DFT results

Crystal  Symmetry  System  Theory  Remark  Result  measured
Mo5Lu  P4/mmm, no. 123  uniaxial strain ∥ [100]: +1%  WC  -  average DOS within approximately ±0.2 eV of the Fermi level 0.769 states/eV per atom  -
CdI2-type zirconium ditelluride  -  uniaxial strain ∥ [11-20]: +3%  HSEsol  -  average DOS within approximately ±0.2 eV of the Fermi level 0.123 states/eV per atom  -
NbWSiC3  P3m1  -1.6% biaxial strain in the (10-10) plane  r2SCAN meta-GGA  -  average DOS within approximately ±0.2 eV of the Fermi level 0.390 states/eV per atom; strain energy per atom 9.251 meV per atom; average in-plane stress (tensile positive) -7.532 GPa  -
ZnIr2Y2  Immm, no. 71  -  HSE03  -  average DOS within approximately ±0.2 eV of the Fermi level 0.429 states/eV per atom  -
MoSnTe4  P-6m2, no. 187  in the TiMoTe4 lattice  HSE06 hybrid DFT  -  average DOS within approximately ±0.2 eV of the Fermi level 0.324 states/eV per atom  -
AlLi2  Cmmm, no. 65  -  r2SCAN meta-GGA  -  average DOS within approximately ±0.2 eV of the Fermi level 0.259 states/eV per atom  -
Re3Si4  I4/mmm, no. 139  at p = 4 GPa  AM05  -  average DOS within approximately ±0.2 eV of the Fermi level 0.389 states/eV per atom  -
CaCuNiP2  I-4m2  -  rMS-RPBEl  -  average DOS within approximately ±0.2 eV of the Fermi level 0.267 states/eV per atom  -
BiPbPtO6  P312, no. 149  (0001) biaxial strain, ε∥ = +2.4%, ε⊥ = 0  r2SCAN meta-GGA  -  average DOS within approximately ±0.2 eV of the Fermi level 0.376 states/eV per atom; strain energy per atom 15.24 meV per atom; average in-plane stress (tensile positive) 6.864 GPa  -
AlB2-type scandium diboride  P6/mmm, no. 191  -  DFT (PBEsol)  -  average DOS within approximately ±0.2 eV of the Fermi level 0.308 states/eV per atom; Fermi velocity averaged over the Fermi surface 6.052 10⁵ m/s; Voigt–Reuss–Hill shear modulus 203.0 GPa; Hill-averaged Young's modulus 455.4 GPa; C11 512.7 GPa; C12 49.29 GPa  Young's modulus = 480 GPa (experiment quoted from Levchenko et al.)
ZnPd3  Pm-3m, no. 221  -  PBEsol+SOC  doubtful  average DOS within approximately ±0.2 eV of the Fermi level 1.055 states/eV per atom  -
V2WTi  Fm-3m  at 3 GPa  r2SCAN+SOC  -  average DOS within approximately ±0.2 eV of the Fermi level 1.647 states/eV per atom; Fermi velocity averaged over the Fermi surface 3.738 10⁵ m/s  -
TiTaGeSi3  C2, no. 5  -  DFT (PBEsol)  -  average DOS within approximately ±0.2 eV of the Fermi level 0.258 states/eV per atom; Voigt–Reuss–Hill shear modulus 125.3 GPa; Hill-averaged Young's modulus 300.7 GPa; Drude ħω_p (rms average over x, y and z) 4.247 eV; ρ × λ (directional average) 20.51 10⁻¹⁶ Ω m²; Poisson's ratio from the Hill-averaged bulk and shear moduli 0.200  -
Al4CoRu2  R-3m, no. 166  ε = +2% along [11-20], all other strain components zero  HSE06 hybrid DFT  -  average DOS within approximately ±0.2 eV of the Fermi level 0.293 states/eV per atom; strain energy per atom 5.026 meV per atom; applied uniaxial stress (σ > 0 for tension) 5.573 GPa  -
Mo3V3Sb2  R32, no. 155  -  r2SCAN+SOC  -  average DOS within approximately ±0.2 eV of the Fermi level 0.622 states/eV per atom  -
MAX-phase niobium gallium carbide  -  -  WC  -  average DOS within approximately ±0.2 eV of the Fermi level 0.426 states/eV per atom  -
W3Ta2Nb  Amm2, no. 38  -  r2SCAN meta-GGA  -  average DOS within approximately ±0.2 eV of the Fermi level 0.705 states/eV per atom; Drude ħω_p (rms average over x, y and z) 6.997 eV; ρ × λ (directional average) 7.371 10⁻¹⁶ Ω m²  -
HgLiCsF6  P312, no. 149  -  r2SCAN meta-GGA  -  average DOS within approximately ±0.2 eV of the Fermi level 1.096 states/eV per atom  -
IrSc2Mg  P4/mmm, no. 123  -  DFT-LDA  -  average DOS within approximately ±0.2 eV of the Fermi level 0.629 states/eV per atom  -
Al3Ag  Cmcm, no. 63  -  BEEF-vdW  -  average DOS within approximately ±0.2 eV of the Fermi level 0.362 states/eV per atom  -
SiSbTe3  P2_1/m, no. 11  -  HSE06 hybrid DFT  doubtful  average DOS within approximately ±0.2 eV of the Fermi level 0.379 states/eV per atom  -
B19 AuTi  Pmma, no. 51  -  DFT-LDA  -  average DOS within approximately ±0.2 eV of the Fermi level 1.214 states/eV per atom; Fermi velocity averaged over the Fermi surface 2.644 10⁵ m/s; spin polarisation of the electronic states near the Fermi level 2.00 %; largest local spin magnetic moment μ_spin 0.364 Bohr magnetons  ordered moment = 0.15 μB (for Ti, at 2 K, by neutron diffraction, on a polycrystal)
zirconium monoxide  P4/nmm, no. 129  -  r2SCAN-L  -  average DOS within approximately ±0.2 eV of the Fermi level 0.263 states/eV per atom; Fermi velocity averaged over the Fermi surface 4.368 10⁵ m/s  -
Au5ZrSb  P4/mmm, no. 123  in the ZrPt5Sb lattice  HSE06 hybrid DFT  -  average DOS within approximately ±0.2 eV of the Fermi level 0.355 states/eV per atom  -
Zn2Nb  P6/mmm, no. 191  -  HSE06 hybrid DFT  -  average DOS within approximately ±0.2 eV of the Fermi level 0.255 states/eV per atom; Fermi velocity averaged over the Fermi surface 5.271 10⁵ m/s; Voigt–Reuss–Hill shear modulus 101.9 GPa; Hill-averaged Young's modulus 246.5 GPa; C11 266.7 GPa; C12 73.05 GPa  -
Ga3V  I4/mmm, no. 139  -  AM05  -  average DOS within approximately ±0.2 eV of the Fermi level 0.261 states/eV per atom; Fermi velocity averaged over the Fermi surface 2.250 10⁵ m/s  -
WPd4  I4/mmm  -  HSE06 hybrid DFT  doubtful  average DOS within approximately ±0.2 eV of the Fermi level 0.589 states/eV per atom  -
Al3AgZr3Si2  P-62m, no. 189  -  HSE12s+SOC  -  average DOS within approximately ±0.2 eV of the Fermi level 0.463 states/eV per atom  -
VTaSi2P2  P4mm, no. 99  in the TaVSi2As2 lattice  MN12-SX  -  average DOS within approximately ±0.2 eV of the Fermi level 0.153 states/eV per atom  -
delafossite PdCoO2  R-3m  -  HSE06 hybrid DFT  -  average DOS within approximately ±0.2 eV of the Fermi level 0.073 states/eV per atom  -
ZnNiLa  P4/nmm, no. 129  -  optB88-vdW  -  average DOS within approximately ±0.2 eV of the Fermi level 0.776 states/eV per atom  -
L12 Pd3Pt  -  -  DFT (PBEsol)  -  average DOS within approximately ±0.2 eV of the Fermi level 1.919 states/eV per atom; Fermi velocity averaged over the Fermi surface 2.824 10⁵ m/s; Drude ħω_p (rms average over x, y and z) 7.213 eV; ρ × λ (directional average) 4.250 10⁻¹⁶ Ω m²  -